Simulation summary

F3FeRb in No. 221 by LDA+U (remark: not the ground state) → magnetization M 0.00 μ_B/atom; vs experiment: F3FeRb (phase not stated): saturation moment per atom 0.103 μB (1.46 K, weak spontaneous moment)
FeNbTe4 in No. 10, under 3 GPa by r²SCAN+rVV10 → magnetization M 0.35 μ_B/atom
cubic Sr2NiWO6 in Fm-3m by rSCAN → magnetization M 0.19 μ_B/atom
Al3Co4Si in No. 146, -0.8% (0001) biaxial strain by PBE → magnetization M 0.19 μ_B/atom
Fe2O6SrZr in No. 123, under 9 GPa by LDA → magnetization M 0.27 μ_B/atom
Fe6NiPt in No. 123, +2% (001) biaxial strain by PBEsol → magnetization M 2.13 μ_B/atom
Ag3LiO6Rh2 in No. 12, +4.5% strain applied along the [001] axis by PBE (remark: doubtful: the smearing may have much effect on the result) → magnetization M 0.17 μ_B/atom
AlFe8Ta3 in No. 156 by PBE → magnetization M 0.00 μ_B/atom
CuO4Sn3 in No. 99, -0.8% (100) biaxial strain by LDA (remark: doubtful: the run may have ended in a false, metastable or unconverged electronic or spin state) → magnetization M 0.04 μ_B/atom
BrClTi in No. 74 by LDA → magnetization M 0.67 μ_B/atom
Ni in Fm-3m by r2SCAN → magnetization M 0.70 μ_B/atom; vs experiment: saturation moment per atom 0.6 μB (bulk)
alpha-Co in No. 194, under uniaxial strain of +2% in the [0001] direction, other dimensions fixed by PBE → magnetization M 1.61 μ_B/atom; vs experiment: unstrained Co (P63/mmc): saturation moment per atom 1.72 μB (from saturation magnetisation)
CoCuNi2 in No. 10, -3.6% biaxial (010) strain at constant perpendicular cell length by PBEsol → magnetization M 0.67 μ_B/atom
B2FeNi in No. 38, -0.75% strain applied along the [100] axis by PBE → magnetization M 0.30 μ_B/atom
NaFeO2 in P41212, started as P212121 by PBEsol (remark: not the ground state) → magnetization M 1.25 μ_B/atom; vs experiment: NaFeO2 (R-3m): saturation moment per atom 1.25 μB (in a saturating field, pulsed-field magnetization to 25 T)
CuCr2F7 in C2/c by PBE+U → magnetization M 0.00 μ_B/atom
HfMnO6Sr2 in No. 123, keeping the Sr2HfTiO6 lattice by PBE → magnetization M 0.31 μ_B/atom
Fe4O5Pt in No. 10 by r2SCAN → magnetization M 0.37 μ_B/atom
Co3Ir in No. 65, +3% (001) biaxial strain by PBEsol → magnetization M 1.30 μ_B/atom
Cu3Au-type Ni3Pt by WC → magnetization M 0.64 μ_B/atom; vs experiment: saturation moment per atom 0.38 μB (Cu3Au type (L1_2), ordered, annealed, ordered; extrapolated to 0 K)
CoMnPd3Pt3 in No. 115, -1.2% strain applied along the [001] axis by PBE → magnetization M 0.97 μ_B/atom
GdRu3Pt3As4 in P-6m2 by PBE+U → magnetization M 0.00 μ_B/atom
MnTe in No. 194 by PW91 (remark: not the ground state) → magnetization M 1.88 μ_B/atom
Rh2Ni in P-3m1 by r2SCAN → magnetization M 0.48 μ_B/atom